CrAs2 (C2/m) by r²SCAN → lattice constant a 8.841 Å, lattice constant b 3.201 Å, lattice constant c 7.399 Å, density 7.399 g/cm³, mean distance to the nearest neighbour 2.462 Å, β of the conventional cell 120.1 °
Bi₂Si₃O₉ (#176), -1.2% uniaxial strain along [1-100] by HSE06 → calculated band gap 5.01 eV
ZrVPt₂Se₈ (#10) by PBEsol+DMFT → largest lasting moment of a d shell in the paramagnet 1.315 μB, largest instantaneous moment of a d shell 2.111 μB, mass enhancement of the quasiparticles 2.292
CoNi₆AgAl₈ (#65) by PET-OMat-S (machine-learned potential) (remark: without LO-TO splitting) → highest zone-center phonon 364 cm-1
URu₄B (#191) by GGA-PBEsol → calculated band gap 0.00 eV
NaHgSe (#12) by r²SCAN → hole mass (harmonic mean over directions) 0.514 m_e
LuFeSi (#129) by r2SCAN+rVV10 → volume 16.4 Å³/atom
Zr₂Ag₂Mg₃Sn (#69) by HISS → density of states within about 0.2 eV of the Fermi level 0.464 states/eV per atom
In₃Ga₂P₂Sb₃ (#5) by evGW0@r2SCAN → calculated band gap 0.96 eV
C₁₄H₆Br₂O₂ (#2), at 4 GPa by rVV10 (remark: doubtful) → hole mass (harmonic mean over directions) 3.556 m_e
AlN (#225), -3% uniaxial strain along [110], other dimensions held by rSCAN → calculated band gap 5.19 eV [experimental value: unstrained AlN (adamantine, P63mc): band gap = 6.2 eV (300 K)]
Fe6Co (R-3m), at 4.5 GPa by HSEsol → magnetic moment 2.61 μB/atom
ThCu2Sb2 (P-3m1), +1.5% biaxial strain in the (0001) plane by r²SCAN → density of states within about 0.2 eV of the Fermi level 0.078 states/eV per atom, energy relative to the unstrained cell 5.638 meV/atom, mean in-plane stress, positive in tension 2.620 GPa
SrPdCl₆ (#166) by r2SCAN0 → calculated band gap 2.78 eV
HfZrO₄ (#115), +2.4% biaxial strain in the (001) plane by rev-vdW-DF2 → volume 11.6 Å³/atom
Ga2Al2SbAs3 (P3m1) by MACE-MPA-0 (machine-learned potential) → elastic constant C44 24.72 GPa, Poisson's ratio (Hill average) 0.301, Vickers hardness (empirical estimate) 4.372 GPa, longitudinal speed of sound in a polycrystal 4.770 km/s, transverse speed of sound in a polycrystal 2.545 km/s, elastic Debye temperature 289.2 K
NiPt (#10), +3% uniaxial strain along [001] by vdW-DF2 → density of states within about 0.4 eV of the Fermi level 1.506 states/eV per atom, spin polarisation near the Fermi level -34.89 %, largest spin moment on one atom 0.670 μB [experimental value: unstrained Ni0.5Pt0.5 (alloy, Fm-3m): ordered moment = 0.28 μB (for Ni, magnetic diffuse neutron scattering)]
Bi2Sb4O8BrCl (I4/mmm) by AM05 → hole mass (harmonic mean over directions) 0.731 m_e
Hf3Zr3PtLi (R3) by r2SCAN+rVV10 → calculated band gap 0.00 eV
Co₂As (#139) by SevenNet-l3i5 (machine-learned potential) → bulk modulus 155 GPa
Nb₂InO₆ (#12), at 4 GPa by GGA-PBEsol → volume 12.8 Å³/atom
NaCuMnSe₂ (#8), +0.8% biaxial strain in the (001) plane by HSE06 → magnetic moment 0.00 μB/atom
Zr₂TiSnS₈ (#164) by HSE06 → calculated smallest direct gap 1.335 eV
Pt₃Ir₂Al (#65) by r²SCAN → volume 14.6 Å³/atom
VFe₂Ni₃ (#123), +0.8% biaxial strain in the (001) plane by GGA-PBEsol → strain normal to the (001) plane -0.738 %
MgHg₂Zn₃Se₆ (#25), at 2 GPa by GGA-PBEsol → calculated smallest direct gap 0.456 eV
V₃S₂Te₄ (#156), spins ferromagnetic by rev-vdW-DF2 → lattice constant a 3.417 Å, lattice constant c 20.06 Å, density 5.955 g/cm³, mean distance to the nearest neighbour 2.589 Å
LiNbO₃ (#167), on the lattice of LiUO3 by r²SCAN → shear modulus (Hill average) 76.11 GPa, Young's modulus (Hill average) 155.9 GPa, elastic constant C11 120.8 GPa, elastic constant C12 -10.39 GPa, elastic constant C13 24.99 GPa [experimental value: unstrained LiNbO3 (R3c): shear modulus = 68 GPa, Young's modulus = 170 GPa]
BaYLiTe3 (P21/m) by r²SCAN (remark: doubtful) → hole mass (harmonic mean over directions) 0.651 m_e
MgPb₂Sn₂Te₅ (#160) by PET-OMAD-S (machine-learned potential) → elastic constant C44 35.32 GPa, Poisson's ratio (Hill average) 0.288, longitudinal speed of sound in a polycrystal 3.107 km/s, transverse speed of sound in a polycrystal 1.694 km/s, elastic Debye temperature 179.2 K
BeMn₃Te₄ (#115), +2.25% uniaxial strain along [110], other dimensions held by r²SCAN → magnetic moment 0.00 μB/atom
CS₂ (#64), at 1 GPa by LDA → electron effective mass 0.50 m_e